DFT results

Formula  Theory  Volume [Å³/atom]  expt.
B1 table salt  revPBE  24.4  volume 21.99 Å³/atom (293 K, diffraction)